cubic ScPb2TaO6 (Fm-3m, No. 225) by SevenNet-0 (machine-learned potential) => atomic volume 14 Å3/atom
InAl2Sb3 (I-4m2) by GLLB-SC => theoretical direct gap Eg,dir 1.514 eV
Ge3Sb2Se3Te3 (C2/m), +2.4% biaxial strain in the (001) plane by GGA-PBEsol => near-Fermi-level density of states (DOS, window half-width ≈ 0.4 eV) 0.291 states/eV per atom, strain energy 9.426 meV atom⁻¹, average in-plane stress (σxx + σyy)/2 (tensile > 0) 2.356 GPa
Na4Au3 (Cmmm, No. 65), +1% biaxial strain in the (001) plane, other dimensions held by MACE-MPA-0 (machine-learned potential) => strain energy 0.855 meV atom⁻¹, average in-plane stress (σxx + σyy)/2 (tensile > 0) 0.597 GPa
Hf5SiN8 (F-43m, No. 216) by PET-OMat-S (machine-learned potential) => ΔHf -1.5 eV per atom
LiRh3Fe2O8 (R3m, No. 160) by PBE+U => lattice parameter a 6.115 Å, length of lattice vector c 14.42 Å
Y2TiAlO6 (P4/mmm) by optB88-vdW => near-Fermi-level density of states (DOS, window half-width ≈ 0.2 eV) 0.355 states/eV per atom, spin polarization around the Fermi energy 40.39 %, largest local spin magnetic moment μ_spin 0.396 μB
LuAP (LuAlO3) (R32, No. 155) by GGA-PBE => ΔHf -3.2 eV per atom
SnMoS2Se2 (R3m, No. 160) by PBE+D3(BJ) => density 5.802 g/cc, mean NN distance 2.552 Å, lattice parameter a 3.432 Å, length of lattice vector c 36.76 Å, average distance from the Sn site to its 6 nearest neighbors 2.629 Å
CoIrAl2 (Fm-3m, No. 225) by r²SCAN => near-Fermi-level density of states (DOS, window half-width ≈ 0.2 eV) 0.368 states/eV per atom, ⟨vF⟩ 3.449 10⁵ m/s
Ta5MoN6 (P-6m2, No. 187) by r²SCAN => theoretical energy band gap 0.0 eV
Li2AsPS6 (Cm, No. 8), +3% biaxial strain in the (100) plane, other dimensions held by GGA-PBE => theoretical direct gap Eg,dir 1.687 eV
Ga7AlP2As6 (R3, No. 146) by GFN1-xTB (tight binding) => atomic volume 21 Å3/atom
KBa4Sb3O (I4/mcm, No. 140) by GGA-PBE (remark: doubtful) => shortest O nearest-neighbour distance 2.571 Å, longest center-to-vertex distance in the O coordination polyhedron 2.571 Å
ferrous chloride (FeCl2) (Pnn2, No. 34) by optB88-vdW => magnetization M 0.0 Bohr magnetons per atom [lab value: FeCl2 (R-3m): saturation moment per atom 1.467 μB (single crystal, in a saturating field, 4.2 K, saturation magnetisation above the metamagnetic transition)]
Li2Ga (Cmcm), +1.5% biaxial strain in the (010) plane by GGA-PBEsol => near-Fermi-level density of states (DOS, window half-width ≈ 0.2 eV) 0.245 states/eV per atom, strain energy 1.220 meV atom⁻¹, average in-plane stress (σxx + σyy)/2 (tensile > 0) 0.888 GPa
chalcopyrite magnesium silicon nitride (I-42d, No. 122) by PBE+D4 => atomic volume 11 Å3/atom
WMoTe4 (P-6m2, No. 187), +1% biaxial strain in the (0001) plane by LDA => hole effective mass (harmonic mean over directions) 1.305 m₀
tetragonal samarium vanadate (I4_1/amd, No. 141) by PBE+U => atomic volume 15 Å3/atom [lab value: volume 13.89 Å³/atom (diffraction)]
InGa2Al3N6 (Cm, No. 8), +2.25% shear strain between [010] and [100] by GGA-PBE => mean NN distance 1.937 Å, shortest In nearest-neighbour distance 2.101 Å, longest center-to-vertex distance in the In coordination polyhedron 2.151 Å
rock-salt potassium fluoride, at 2.5 GPa by GGA-PBEsol (remark: doubtful) => hole effective mass (harmonic mean over directions) 2.456 m₀
TaCuS2 (P6_3mc, No. 186), +3% biaxial strain in the (0001) plane by GGA-PBE => out-of-plane strain normal to (0001) -1.891 %
Ni7Ge2Si2 (P3m1, No. 156) by SevenNet-l3i5 (machine-learned potential) => isotropic shear modulus μ (Hill approximation) 36.04 GPa, Hill-averaged Young's modulus 101.3 GPa, c11 261.8 GPa, c12 185.8 GPa, c13 118.9 GPa, c33 255.4 GPa
CdZnSSe (R3m, No. 160) by GGA-PBEsol => ΔHf -0.6 eV per atom